PET-MAD-S 1.6+D3(BJ) (machine-learned potential) run on FrCsPtH2 (space group P4/mmm), superlattice with 2/2 periodicity finished: formation energy = -0.36 eV/atom
DFT (LDA) run on Zr2CuRh (space group Cmmm), 1 + 1 superlattice finished: density of states within about 0.4 eV of the Fermi level = 0.940 states/eV per atom
WC run on Co4Ag2AlSn (space group P4/mmm), superlattice with 1/1 periodicity finished: density of states within about 0.4 eV of the Fermi level = 0.976 states/eV per atom, spin polarisation near the Fermi level = -43.19 %, largest spin moment on one atom = 0.958 μB
WC run on ordered Mg0.5Cd0.5At2 (space group I-4), superlattice with 1/1 periodicity finished: calculated band gap = 2.03 eV
DFT-HSE06 run on BaEuCu2Se2F2 (space group P4mm), superlattice with 1/1 periodicity finished: largest spin moment on one atom = 6.717 μB
RPA@r²SCAN run on Hf2Sn (space group I4/mmm) finished: formation energy = -0.35 eV/atom
rev-vdW-DF2 run on TlAgSe (space group P4/nmm) finished: volume = 25.3 Å³/atom; vs measured: TlAgSe (Pnma): volume = 25.11 Å³/atom (diffraction)
MACE-MPA-0 (machine-learned potential) run on 2H-SiC (space group P63mc) finished: shear modulus (Hill average) = 161.7 GPa, Young's modulus (Hill average) = 388.9 GPa, elastic constant C11 = 456.1 GPa, elastic constant C12 = 132.9 GPa, elastic constant C13 = 52.51 GPa, elastic constant C33 = 572.7 GPa; vs measured: SiC (phase not stated): shear modulus = 192 GPa, Young's modulus = 400 GPa (whisker)
MS-B86bl run on MgYCuAs2 (space group P3m1) finished: formation energy = -0.86 eV/atom
PBEsol+DMFT run on NbPd (space group P4/nmm) finished: largest lasting moment of a d shell in the paramagnet = 0.147 μB, largest instantaneous moment of a d shell = 1.760 μB, mass enhancement of the quasiparticles = 1.132
DFT-r2SCAN run on LaAlTe2 (space group Pm) finished: elastic Debye temperature = 252.0 K
LAK run on Pb3SnSe4 (space group C2/m) (remark: doubtful: it includes the strain energy of another functional's geometry) finished: formation energy = -0.59 eV/atom
r²SCAN-L run on CaCuSb (space group F-43m) finished: volume = 23.0 Å³/atom; vs measured: CaCuSb (P63/mmc): volume = 23.29 Å³/atom (diffraction)
PET-OMat-S (machine-learned potential) run on NaCuClI (space group P3m1) finished: formation energy = -1.03 eV/atom
rVV10 run on lutetium oxide bromide, freestanding sheet, parallel-stacked bilayer, Br on top of Lu finished: calculated smallest direct gap = 3.690 eV
DFT-r2SCAN run on Co2Cu3Pd3 (space group Pmmm), superlattice with 1/1 periodicity finished: formation energy = 0.01 eV/atom
DFT-r2SCAN run on HfFeIrAl (space group F-43m) finished: volume = 14.5 Å³/atom
DFT-HSE06 run on WBC (space group P2/c), superlattice with 2/2 periodicity finished: density of states within about 0.4 eV of the Fermi level = 0.269 states/eV per atom
DFT-r2SCAN run on SrCaGe2O6 (space group Pmma), superlattice with 2/2 periodicity finished: volume = 10.7 Å³/atom
mBEEF run on BaMg2Pt (space group Cmcm) finished: density of states within about 0.4 eV of the Fermi level = 0.524 states/eV per atom
DFT-PBEsol run on AuNiO2 (space group R-3m) finished: volume = 11.2 Å³/atom
r²SCANh run on zinc-blende mercury(II) selenide finished: calculated band gap = 0.00 eV; vs measured: band gap = 0.0 eV (zero-gap material)
DFT-r2SCAN run on ScSbIn2O6 (space group R3), superlattice with 2/2 periodicity finished: density = 6.239 g/cm³, mean distance to the nearest neighbour = 2.135 Å, lattice constant a = 5.625 Å, lattice constant c = 28.70 Å, mean distance from Sb to its 3 nearest neighbours = 2.185 Å, mean distance from Sc to its 3 nearest neighbours = 2.152 Å
PET-OMat-S (machine-learned potential) run on LaAuCuSn2 (space group P4/nmm) finished: formation energy = -0.56 eV/atom
DFT-r2SCAN run on Mg2Zn2Cd2S4TeSe (space group Cm), superlattice with 2/2 periodicity finished: formation energy = -1.01 eV/atom
DFT-HSE06 run on TaNb3Co2Ni2 (space group I4mm), superlattice with 1/1 periodicity finished: calculated band gap = 0.00 eV
DFT-HSE06 run on ordered Ag2In0.5Ga0.5 (space group C2/m), superlattice with 2/2 periodicity finished: calculated band gap = 0.00 eV
PET-OMat-S (machine-learned potential) run on In4SbAs2P (space group Cm), superlattice with 1/1 periodicity finished: formation energy = -0.17 eV/atom
DFT-r2SCAN run on ordered Zr0.5Ti0.5Te (space group P-6m2), superlattice with 1/1 periodicity finished: reflectance at 589 nm = 45.70 %, refractive index at 589 nm = 3.347, extinction coefficient at 589 nm = 2.400, refractive index at 193 nm = 1.928, extinction coefficient at 193 nm = 2.232
DFT (LDA) run on ZnSe (space group Fm-3m) finished: volume = 17.7 Å³/atom; vs measured: ZnSe (F-43m): volume = 22.55 Å³/atom (diffraction)
DFT-PBEsol run on Pb3SnSeSTe2 (space group Cm), superlattice with 1/1 periodicity (remark: doubtful: the gap is so narrow that the bands may be inverted) finished: mean electron effective mass = 0.13 m_e
PET-OMat-S (machine-learned potential) run on Co2Ni3Pt3Al4 (space group Pm), superlattice with 1/1 periodicity finished: bulk modulus = 168 GPa